WAlO4 (space group #12) by revTPSS => calculated band-gap energy 1.13 eV
Nb2IrCo3 (space group P63/mmc), (10-10) surface, 12.3 Å film by HSE06 => calculated band-gap energy 0.00 eV
Zr8C4N (space group R-3m) by HSE06 => calculated band-gap energy 0.00 eV
CrIrNi, film, in (010) orientation,, approximately 8 Å thick, indexed in the ordered unit cell, with V on the outermost Cr sites by r2SCAN => calculated band-gap energy 0.00 eV
MnO (space group #189) by PBEsol+DMFT => calculated band-gap energy 2.10 eV [expt.: MnO (Fm-3m): band gap = 3.7 eV]
Ag2InGaTe4 (space group #121), (100)-oriented surface, 12.5 Å thin film by HSE06 => calculated band-gap energy 1.25 eV [expt.: AgGa0.5In0.5Te2 (alloy, I-42d): band gap = 1.12 eV (film, 295 K, optical absorption edge)]
ZrPd2Sb (space group #194), (10-10)-oriented surface, 11.5 Å thin film by PBEsol => calculated band-gap energy 0.00 eV
MgScPt, film, in (001) orientation,, approximately 8 Å thick, indexed in the ordered unit cell, with Ti on the outermost Sc sites by HSE06 => calculated band-gap energy 0.00 eV
YInGaN3, film, in (100) orientation,, approximately 11 Å thick, indexed in the unit cell of the ordered structure by HISS => calculated band-gap energy 2.95 eV
SrTeO4 (space group #13) by HISS => calculated band-gap energy 4.86 eV
ScZrZn2 (space group Fm-3m), (110) surface, 7.0 Å film by HSE06 => calculated band-gap energy 0.00 eV
AgAl3In2Se8 (space group #81) by GW (G0W0 from PBEsol) => calculated band-gap energy 1.53 eV
Zr4GeSi (space group #124), (101)-oriented surface, 8.3 Å thin film by LDA => calculated band-gap energy 0.00 eV
Ca2MnRe3O16 (space group #8) by DD-r2SCANH+SOC => calculated band-gap energy 5.26 eV
Mg2MnSe3 (space group #44) by PBEsol (remark: not the ground state) => calculated band-gap energy 1.19 eV
chalcopyrite CdSiP2, (110)-oriented surface, 10.0 Å thin film by HISS+SOC => calculated band-gap energy 2.01 eV [expt.: bulk CdSiP2 (I-42d): band gap = 2.2 eV]
Sc5SeS5 (space group #2), (010)-oriented surface, 16.4 Å thin film by WC => calculated band-gap energy 0.00 eV
Ga5PAs3Sb (space group #8) by HSE06 => calculated band-gap energy 1.12 eV
Ta2Rh3 (space group Fdd2), (010) surface, 9.8 Å film by LDA => calculated band-gap energy 0.00 eV
Cs2GaH4F (space group #123) by vdW-DF3-opt1 => calculated band-gap energy 0.76 eV
Sc3RhGa3Si2 (space group #189) by HSE06 => calculated band-gap energy 0.00 eV
Ba4SbTe2Br (space group #139) by HSE06 => calculated band-gap energy 1.23 eV
BiIn2SbTe6 (space group #6), freestanding sheet, 1-layer by HSE06+D3 => calculated band-gap energy 0.95 eV
NbWO5 (space group C2/c) by HSE06 => calculated band-gap energy 0.00 eV